Within vdW-DF3-opt1, monoclinic C<sub>7</sub>H<sub>11</sub>NO<sub>4</sub> (P2<sub>1</sub>) (4 GPa) (remark: doubtful) is found to have an average electron effective mass of 4.03 m_0. Within rev-vdW-DF2, monoclinic Pt<sub>2</sub>SnHfS<sub>8</sub> (P2/m) (in the HfSnPt<sub>2</sub>Se<sub>8</sub> lattice) is found to have an average electron effective mass of 0.53 m_0. orthorhombic NiRh<sub>2</sub>Cs<sub>2</sub>S<sub>4</sub> (Cmme) ((001) plane strained biaxially by -0.8%) was studied in HSE, where its calculated band-gap energy equals 0.67 eV. trigonal Ge<sub>3</sub>Pb<sub>4</sub>C<sub>5</sub> (P3m1) was studied in PET-OMat-S (machine-learned potential), where its E<sub>form</sub> equals 0.94 eV/atom. Ga2TeS (R3m) (-1% uniaxial strain along [1-100]) was studied in HSE06+D3, where its a-axis length equals 3.827 Å, its lattice parameter c equals 24.69 Å, its density equals 4.729 g/cm^3, its average distance from each atom to its closest neighbor equals 2.459 Å, its minimum first-shell distance around Ga equals 2.401 Å and its d<sub>max</sub> from Ga to its first coordination shell equals 2.600 Å. Within GGA-PBEsol, BaRh3Cd2 (P6/mmm) is found to have a bulk elastic modulus of 110 GPa. Within GGA-PBEsol, orthorhombic MgHF (Cmmm) is found to have a cell volume per atom of 10.5 Å3/atom. Within HSE, tetragonal MnNa<sub>3</sub>O<sub>4</sub> (I-42m) is found to have a total magnetic moment per atom of 0.25 μ_B/atom. Within GGA-PBEsol, tetragonal MoTi<sub>2</sub>Cd (P4/mmm) is found to have an E<sub>form</sub> of -0.14 eV/atom. Within GGA-PBEsol, tetragonal Fe<sub>2</sub>RuCr (P4/mmm) (uniaxial strain ∥ [110]: +2.4%, transverse dimensions constant) (remark: doubtful) is found to have a mean density of states in a window of roughly ±0.2 eV centred on E<sub>F</sub> of 1.157 states/eV per atom, a ⟨v<sub>F</sub>⟩ of 3.313 10⁵ m/s, a spin polarisation in the vicinity of the Fermi level of -30.28 %, a largest atomic spin magnetic moment of 1.429 μ_B, a strain-induced change in total energy of 8.696 meV atom⁻¹ and a σ<sub>uniaxial</sub> (tensile > 0) of 9.966 GPa. Within r2SCAN+rVV10, monoclinic Sn<sub>4</sub>Cd<sub>2</sub>La<sub>3</sub> (C2/m) is found to have a mean density of states in a window of roughly ±0.2 eV centred on E<sub>F</sub> of 0.436 states/eV per atom. Within HSE, rhombohedral La<sub>2</sub>MgGeO<sub>6</sub> (R-3) is found to have an E<sub>form</sub> of -3.01 eV/atom. Within GGA-PBEsol, tetragonal Al<sub>2</sub>CuTi<sub>2</sub> (I4mm) ((001) plane strained biaxially by -2%) is found to have a cell volume per atom of 14.5 Å3/atom. tetragonal Cu<sub>3</sub>Ti<sub>2</sub> (I4/mmm) was studied in GGA-PBEsol, where its cell volume per atom equals 13.4 Å3/atom. In experiments on it, the volume is 13.77 Å³/atom (diffraction). monoclinic MgCa<sub>4</sub>SrSe<sub>6</sub> (C2/m) was studied in SevenNet-0+D3(BJ) (machine-learned potential), where its cell volume per atom equals 25.1 Å3/atom. rhombohedral ZnCo<sub>3</sub>Ti<sub>2</sub> (R-3m) was studied in GGA-PBEsol, where its bulk elastic modulus equals 200 GPa. orthorhombic AlGaPSb (Pmc2<sub>1</sub>) was studied in SCAN, where its average electron effective mass equals 0.15 m_0. orthorhombic PbO (Pnma) was studied in HSE, where its calculated band-gap energy equals 2.53 eV. In experiments on PbO (P4/nmm), the band gap is 1.94 eV (an indirect gap, at 300 K, by optical absorption, on a single crystal). Within GGA-PBEsol, tetragonal AlCuMg<sub>2</sub>S<sub>4</sub> (I-42m) (in the Mg<sub>2</sub>CuAlSe<sub>4</sub> lattice) is found to have a bulk elastic modulus of 32 GPa. Within r²SCAN, NbPtCu4 (F-43m) is found to have a cell volume per atom of 12.9 Å3/atom. Within r²SCAN, perovskite NiKF<sub>3</sub> ((001) plane strained biaxially by -1.5%) is found to have an average electron effective mass of 2.47 m_0. PbSnS2 (Amm2) (-0.5% biaxial strain in the (001) plane) was studied in LDA, where its calculated band-gap energy equals 0.27 eV. Experiment gives unstrained PbSnS2 (Pnma) an optical gap of 1.05 eV. Within SCAN+rVV10, orthorhombic Br (Pbcm) (remark: doubtful) is found to have a direction-averaged hole mass m<sub>h</sub> (harmonic mean) of 1.974 m_0. orthorhombic RuBaN<sub>3</sub> (Cmcm) was studied in r²SCAN (remark: doubtful), where its E − E(Pmc21) equals -31.21 meV atom⁻¹.